trirubidium antimonide (Rb₃Sb) (No. 225) (pressure: 2 GPa) was studied in r2SCAN, where its electron effective mass equals 0.18 mₑ.
Within PET-OMat-S (machine-learned potential), Sr2GaPN4 (P4mm) is found to have an E_form of -0.50 eV/atom.
Within PBEsol0, ordered InSe₀.₅S₀.₅ (No. 187) (ordering with P6̄m2 symmetry, 33% of pairs unlike) is found to have a computed electronic band gap of 1.77 eV.
Cs2Pb2Cl3Br3 (Pmmm) (+1.6% uniaxial strain along [010]) was studied in PBEsol, where its a equals 5.579 Å, its lattice constant b equals 5.989 Å, its lattice parameter c equals 11.49 Å, its mass per unit volume equals 4.439 g/cc, its mean NN distance equals 3.089 Å and its shortest Cl–neighbor distance in the first coordination shell equals 2.786 Å.
Within PBEsol, GeSi₂N₄ (No. 6) (-1.2% equibiaxial strain in (001)) is found to have a computed lowest direct band-gap energy E_dir of 3.828 eV.
Within Stillinger-Weber (force field), Hg₃Zn₂Se₂Te₃ (No. 160) is found to have a wavenumber of the lowest-lying optical phonon at the Brillouin zone centre (negative if imaginary) of 26.10 cm⁻¹.
rock salt lanthanum monosulphide (No. 225) was studied in PBE, where its mass per unit volume equals 5.593 g/cc, its mean NN distance equals 2.939 Å, its a equals 5.878 Å and its average La-site bond length (6 nearest neighbors) equals 2.939 Å. Measurements on it find a density of 5.75 g/cm³ (293 K) and a = 5.854 Å (diffraction).
Within PBE, manganese gallium nitride (Mn₃GaN) (No. 221) is found to have an E_form of -0.32 eV/atom.
Within MACE-MPA-0 (machine-learned potential), Pb2ZrTiO6 (Pmm2) (+1% biaxial strain in the (100) plane) (remark: doubtful: it relaxed to a cell whose proportions differ from the given one's by over 8%) is found to have an E(ε) − E(0) of 0.995 meV atom⁻¹ and an average in-plane normal stress (+ tensile, − compressive) of 1.057 GPa.
VReSTe3 (P3m1) (at 2 GPa) was studied in rVV10, where its density of electronic states g(E) within roughly 0.2 eV on either side of the Fermi level equals 0.954 states/eV per atom.
MnCu₇Sb₄ (No. 38) (-1% [001] uniaxial strain) was studied in PET-OMat-S (machine-learned potential), where its volume per atom equals 16.6 Å³ per atom.
ordered Si₁.₅Ge₁.₅N₄ (No. 146) (+3% [0001] uniaxial strain) was studied in PBEsol, where its volume per atom equals 10.7 Å³ per atom.
Within TPSS, YLuSi₂O₇ (No. 5) (-0.8% [001] uniaxial strain) is found to have a volume per atom of 12.7 Å³ per atom.
Cu₂InAlO₄ (No. 10) was studied in mBJ (remark: doubtful), where its directionally averaged hole effective mass (harmonic mean) equals 1.367 mₑ.
Within HSE06@PBE, Ga₂CS (No. 156) (+2.4% equibiaxial strain in (101̄0)) is found to have a computed lowest direct band-gap energy E_dir of 1.797 eV.
titanium(IV) oxide (TiO₂) (No. 180) was studied in PBE, where its volume per atom equals 20.2 Å³ per atom. When TiO2 (P42/mnm) is measured, the volume is 10.41 Å³/atom (diffraction).
Within LDA, Fe₃Co₃Si₂ (No. 160) (biaxially strained by +1% in the (0001) plane, cell otherwise fixed) is found to have a mean NN distance of 2.373 Å, a shortest Co–neighbor distance in the first coordination shell of 2.364 Å and a maximum first-shell Co–neighbour separation r_max of 2.410 Å.
Within r2SCAN, NaCl-type barium monotelluride is found to have a G_H of 18.07 GPa, an isotropic Young's modulus in the Voigt–Reuss–Hill (VRH) scheme of 45.27 GPa, an elastic stiffness coefficient c11 of 72.81 GPa, an elastic stiffness coefficient c12 of 9.31 GPa and an elastic stiffness coefficient c44 of 12.16 GPa.
ordered CdS₀.₅Te₀.₅ (No. 115) was studied in Stillinger-Weber (force field), where its compression modulus equals 49 GPa.
Within LDA, cuprite red copper oxide is found to have an elastic stiffness coefficient c11 of 135.2 GPa, an elastic stiffness coefficient c12 of 136.8 GPa and an elastic stiffness coefficient c44 of -11.30 GPa. Measurements on it find a C11 of 126.1 GPa (cuprite, 293 K), a C12 of 100.3 GPa (pulse-echo) and a C44 of 10.9 GPa (cubic).
wurtzite AlN (P63mc) was studied in r2SCANh, where its computed electronic band gap equals 5.53 eV. In the lab, it shows a band gap of 6.2 eV (wurtzite, 298 K).
ordered InSe₀.₇₅S₀.₂₅ (No. 187) was studied in r2SCAN+D3(BJ), where its mass per unit volume equals 5.239 g/cc, its mean NN distance equals 2.614 Å, its a equals 3.984 Å and its lattice parameter c equals 33.58 Å.
Ag₂PbGeSe₄ (No. 40) (lattice fixed to that of Ag₂PbGeS₄) was studied in mBJ, where its computed electronic band gap equals 1.06 eV.
Within mBJ, ordered Mg₀.₅Zn₀.₅O (No. 166) (+2% equibiaxial strain in (0001)) (remark: doubtful) is found to have a directionally averaged hole effective mass (harmonic mean) of 1.540 mₑ.
GaAlNP (No. 25) (-1.5% [100] uniaxial strain) was studied in PBE, where its computed electronic band gap equals 0.00 eV.
Sr₂TiRuO₆ (No. 123) (+3% equibiaxial strain in (001)) was studied in optB88-vdW, where its volume per atom equals 12.7 Å³ per atom.
CdAuAlSe₄ (No. 160) was studied in PBE, where its volume per atom equals 26.4 Å³ per atom.
rock salt stannous selenide was studied in LDA, where its volume per atom equals 26.4 Å³ per atom. When SnSe (Fm-3m) is measured, the volume is 27.27 Å³/atom (diffraction).
Within PBE, Si₆Ge₅Sn (No. 8) is found to have a volume per atom of 23.0 Å³ per atom.
Within PBE, Ti₃TaNb₄Ru₈ (No. 99) (+1% equibiaxial strain in (100)) is found to have a volume per atom of 15.6 Å³ per atom.
Within LDA, A15 vanadium-gallium (No. 223) ([110]–[001] shear strain: +2.25%) is found to have a density of electronic states g(E) within roughly 0.2 eV on either side of the Fermi level of 1.804 states/eV per atom.
SnSi₃C₂Ge₂ (No. 35) was studied in PBE, where its E_form equals 0.38 eV/atom.